| formula | symmetry | lab value | functional | result |
|---|---|---|---|---|
| Zn3In2S6 | P3m1 | band gap 2.8 eV (optical absorption) | hybrid DFT (HSE06) | calculated band gap 0.8 eV |
| tetragonal Rb$_{2}$SiBrF$_{5}$ | P4/nmm | - | r2SCAN+rVV10 | volume 21 Å³/atom |